Computed values

| Formula | Symmetry | Case | Theory | Volume [Å³/atom] | experimental value |
|---|---|---|---|---|---|
| LiCuInS3 | Imm2 | pressure: 6 GPa | DFT-PBE | 17.5 | - |
| YNbO4 | P21 | -1% biaxial strain in the (001) plane | PET-OMat-S (machine-learned potential) | 12.3 | unstrained YNbO4 (C2/c): volume = 12.36 Å³/atom (diffraction) |